orthorhombic copper germanate by r²SCAN+U+rVV10 → bulk elastic modulus 66 GPa [observed: bulk modulus 40 GPa (energy-dispersive synchrotron X-ray diffraction)]
NaN₃ (sodium azide) in C2/m, #12 by DFT (r2SCAN) → bulk elastic modulus 26 GPa [observed: bulk modulus 17.56 GPa (equation of state)]
Mo₃C₂ in Pnnm, #58 by DFT (r2SCAN) → bulk elastic modulus 312 GPa
CePd6O8 in Fm-3m by DFT (r2SCAN) → bulk elastic modulus 157 GPa